Calculated properties

Compound	Space group	System	Functional	Remark	Result	lab value
orthorhombic AlAsInSb	Pmm2, No. 25	+3% biaxial strain in the (100) plane	DFT-PBE	-	E(ε) − E(0) 13.64 meV/atom; avg. in-plane stress (+ = tension) 2.671 GPa	-
GeSi5C6	P3m1	-	GFN1-xTB (tight binding)	without LO-TO splitting	highest-frequency Γ mode without LO–TO splitting 771 cm-1	-
HfS2	-	2D form	RPBE	-	ionization potential 6.62 eV	-
ilmenite-type MgO3Sn	R-3, No. 148	-	DFT-r2SCAN	-	electron effective mass m* 0.32 m_0	-
rhombohedral AlAsGaSb	R3m, No. 160	+0.8% biaxial strain in the (0001) plane	DFT-PBEsol	-	mean atomic volume 26.3 Å³/atom	-
γ-GeTe	Pnma, No. 62	+2% biaxial strain in the (001) plane	r2SCAN+rVV10	-	E(ε) − E(0) 4.110 meV/atom; avg. in-plane stress (+ = tension) 1.271 GPa	-
hexagonal Au5Sr	P6/mmm, No. 191	-	DFT-PBEsol	-	volumetric mass density 14.37 g/cc; average distance from each atom to its closest neighbor 2.869 Å; unit-cell parameter a 5.587 Å; c 4.585 Å; Sr-site bond length averaged over the 18 nearest neighbours 3.484 Å	a = 5.627, c = 4.616 Å (diffraction)
tetragonal CaO6SrTi2	P4/mmm, No. 123	-	DFT (LDA)	-	unit-cell parameter a 3.837 Å; c 7.669 Å; volumetric mass density 4.699 g/cc; average distance from each atom to its closest neighbor 2.069 Å	-
tetragonal Br6PbRb2Sn	P4/mmm, No. 123	-	revPBE+D3(BJ)	-	reciprocal of the direction-averaged inverse hole effective mass 0.093 m_0	-
W6MoN7	P-6m2	+2% biaxial strain in the (11-20) plane	DFT-r2SCAN	-	electronic DOS in a window of about ±0.4 eV centered on the Fermi energy 0.525 states/eV per atom; E(ε) − E(0) 19.09 meV/atom; avg. in-plane stress (+ = tension) 14.62 GPa	-
tetragonal BaO6SrTi2	P4/mmm, No. 123	-	DFT-PBEsol	-	calculated band gap 1.70 eV	Ba0.5Sr0.5TiO3 (alloy, Pm-3m): optical gap 3.2 eV (film, spin-coated at 8000 rpm on Si, annealed at 850 C, Tauc plot from reflectance)
rhombohedral Ni4Pd	R-3m, No. 166	spins ferromagnetic	PW91	-	electronic DOS in a window of about ±0.2 eV centered on the Fermi energy 1.593 states/eV per atom; spin polarization P close to the Fermi level -76.47 %; largest local magnetic moment (spin contribution) 0.706 Bohr magnetons	-
Sr2YV3O9	P1	-	DFT-r2SCAN	-	largest local magnetic moment (spin contribution) 1.640 Bohr magnetons	-
K2Cd3Ga3	R3m	-	PW91	-	electronic DOS in a window of about ±0.2 eV centered on the Fermi energy 0.434 states/eV per atom	-
Na4MgTe2Cl2	I4/mmm	-1.5% uniaxial strain along [110]	DFT-PBE	doubtful	mean clamped-ion dielectric constant 4.582	-
rhombohedral IMg2P	R3m, No. 160	-	vdW-DF2	-	electron effective mass m* 0.19 m_0	-